PBEsol gives tetragonal TaO2F (tantalum dioxyfluoride) (space group P4/mmm) (+1.5% uniaxial strain along [110]) an a of 3.873 Å, a lattice parameter c of 4.061 Å, a ρ_calc of 6.326 g/cm3, an average nearest-neighbor distance of 1.960 Å, a shortest O–neighbor distance in the first coordination shell of 1.936 Å and a maximum distance from O to its first-shell neighbors of 1.936 Å.

PBEsol predicts that rock-salt SnTe (space group Fm-3m) has an a of 6.287 Å, a ρ_calc of 6.585 g/cm3, an average nearest-neighbor distance of 3.143 Å, a shortest Sn–neighbor distance in the first coordination shell of 3.143 Å and a maximum distance from Sn to its first-shell neighbors of 3.143 Å. In experiments on it, a = 6.317 Å (X-ray diffraction) and the density is 6.45 g/cm³ (298 K).

r2SCAN predicts that orthorhombic NbBiTe4 (space group Imma) has an a of 7.671 Å, a lattice constant b of 8.896 Å, a lattice parameter c of 12.18 Å, a ρ_calc of 6.491 g/cm3 and an average nearest-neighbor distance of 2.863 Å.

PBE predicts that hexagonal InNi2 has an a of 4.319 Å, a lattice parameter c of 5.256 Å, a ρ_calc of 9.082 g/cm3, an average nearest-neighbor distance of 2.538 Å, a shortest Ni–neighbor distance in the first coordination shell of 2.493 Å and a maximum distance from Ni to its first-shell neighbors of 2.819 Å. Experimentally, InNi2 (P63/mmc) has a = 4.2 Å (NiAs type).

PBEsol predicts that trigonal In3TlN4 (space group P3m1) has an a of 3.569 Å, a lattice parameter c of 11.57 Å, a ρ_calc of 7.869 g/cm3 and an average nearest-neighbor distance of 2.170 Å.

LDA predicts that tetragonal AlTaO4 (aluminum tantalate) (space group P-4m2) has an a of 3.366 Å, a lattice parameter c of 5.050 Å, a ρ_calc of 7.891 g/cm3 and an average nearest-neighbor distance of 1.902 Å. Experiment gives AlTaO4 (alumotantite, Pbcn) a density of 7.47 g/cm³.

PBE predicts that monoclinic AlCu3Ni2 (space group Pm) (+2.4% biaxial strain in the (001) plane) has an a of 4.469 Å, a lattice constant b of 2.689 Å, a lattice parameter c of 12.39 Å, a ρ_calc of 7.473 g/cm3, an average nearest-neighbor distance of 2.511 Å and a shortest Ni–neighbor distance in the first coordination shell of 2.447 Å.

rev-vdW-DF2 gives monoclinic Sn2Ge2Se3Te (space group Pm) (+1.5% biaxial strain in the (001) plane) an a of 4.702 Å, a lattice constant b of 4.148 Å, a lattice parameter c of 11.33 Å, a ρ_calc of 5.616 g/cm3, an average nearest-neighbor distance of 2.690 Å and a shortest Ge–neighbor distance in the first coordination shell of 2.588 Å.

r2SCAN gives monoclinic SnLi4CO6 (space group C2) (at 16 GPa) (remark: doubtful) an a of 9.136 Å and a lattice constant b of 5.254 Å.

PBE predicts that trigonal ordered Sn0.25Si0.25Ge0.5 (space group P3m1) (+1.6% biaxial strain in the (0001) plane) has an a of 4.248 Å, a lattice parameter c of 20.35 Å, a ρ_calc of 4.575 g/cm3, an average nearest-neighbor distance of 2.520 Å, a shortest Sn–neighbor distance in the first coordination shell of 2.633 Å and a maximum distance from Sn to its first-shell neighbors of 2.692 Å.

PBEsol predicts that L11 CuNi has an a of 2.477 Å, a lattice parameter c of 12.23 Å, a ρ_calc of 9.368 g/cm3 and an average nearest-neighbor distance of 2.477 Å.

PBE gives hexagonal In13Ni9Ba4 (space group P-6m2) an a of 12.21 Å and a lattice parameter c of 4.453 Å.